DFT results

formula; symmetry; case; theory; remark; maximum zone-center phonon frequency (no LO-TO splitting) [cm-1]; measured
W2NiAl3; R-3m, no. 166; uniaxial strain ∥ [0001]: -1.5%; r²SCAN; without LO-TO splitting; 603; -
B2 CoGa; Pm-3m, no. 221; shear strain of +4.5% between the [001] and [110] directions; GGA-PBEsol; without LO-TO splitting; 274; -
TaGaSeCl4; C2, no. 5; uniaxial strain ∥ [100]: -2%; rVV10; without LO-TO splitting; 347; -
Cu2ZnSnS4; P-42m; -2.4% biaxial strain in the (001) plane; r²SCAN; without LO-TO splitting; 341; unstrained Cu2ZnSnS4 (I-4): highest zone-centre phonon = 352 cm⁻¹ (single crystal, polarised Raman scattering)
Cs2YbCl4; I4/mmm; at 4.5 GPa; LDA; without LO-TO splitting; 352; -
ordered AlP0.625Sb0.375; Pm, no. 6; -; MACE-MPA-0+D3(BJ) (machine-learned potential); without LO-TO splitting; 424; -
tetragonal LaNbO4; -; +1.6% (001) biaxial strain, out-of-plane dimension fixed; r²SCAN; without LO-TO splitting; 796; LaNbO4 (C2/c): highest zone-centre phonon = 803 cm⁻¹ (at room temperature, by Raman spectroscopy, on a polycrystal)
Au4CuSi; P4/mmm, no. 123; -; GGA-PBEsol; without LO-TO splitting; 257; -
AlB3P2As2; Cmm2, no. 35; -; HSE; without LO-TO splitting; 694; -
NaPdO6Br; P312, no. 149; -; LDA; without LO-TO splitting; 673; -
MgTlF3 fluoroperovskite; -; external pressure of 8 GPa; GGA-PBEsol; without LO-TO splitting; 486; -
Ni2In; Fd-3m, no. 227; at the lattice parameters of Cu2In; r²SCAN; without LO-TO splitting; 272; -
SnPbScI7; Cm, no. 8; -; r²SCAN; without LO-TO splitting; 227; -
Al4P2BiSb; P-4m2, no. 115; -; GGA-PBEsol; without LO-TO splitting; 404; -
Ru2AgGa4; I4/mmm, no. 139; -; HSE; without LO-TO splitting; 253; -
MgZn3S2Se2; R3m; -1% uniaxial strain along [0001]; r²SCAN; without LO-TO splitting; 386; -
D022 VNi3; I4/mmm; -0.75% biaxial strain in the (001) plane; r²SCAN; without LO-TO splitting; 287; -
ScKTe2; P-421m; -; GGA-PBEsol; without LO-TO splitting; 271; -
ordered AlP0.5As0.5; C2/m, no. 12; -; PET-OMAD-S (machine-learned potential); without LO-TO splitting; 443; -
InScGaB2N5; Cm, no. 8; -; r²SCAN; without LO-TO splitting; 982; -
Zr4RhCu; Cmmm, no. 65; -; HISS; without LO-TO splitting; 235; -
ordered W0.4Mo0.6; R-3m, no. 166; -; r²SCAN; without LO-TO splitting; 253; -
ordered HgS0.25Se0.5Te0.25; P4/mmm, no. 123; -; PET-OMat-S (machine-learned potential); without LO-TO splitting; 191; -
Si2CGe; Fmm2; -0.8% uniaxial strain along [001]; MACE-MPA-0 (machine-learned potential); without LO-TO splitting; 480; -
BaMgIn3; I-4m2, no. 119; +1% (001) biaxial strain, out-of-plane dimension fixed; r²SCAN; without LO-TO splitting; 186; -
ordered SnMgS1.5Se0.5; Pmm2, no. 25; -; HSE; without LO-TO splitting; 338; -
MgCd4S2Se3; Imm2; -; GGA-PBEsol; without LO-TO splitting; 327; -
ordered Cd0.4Zn0.6S0.8Se0.2; I-4m2, no. 119; at the lattice parameters of Mg2Zn3S4Se; r2SCAN+D4; without LO-TO splitting; 334; -
Pb2SnS2Se; P3m1, no. 156; -; LDA; without LO-TO splitting; 233; -
Ir2Ni; P-3m1, no. 164; uniaxial strain ∥ [11-20]: +2%; r²SCAN; without LO-TO splitting; 263; -
HfNb3C4; Pm-3m, no. 221; -; SevenNet-0 (machine-learned potential); without LO-TO splitting; 539; -
RbLiCl2; Cmcm; -; r²SCAN; without LO-TO splitting; 381; -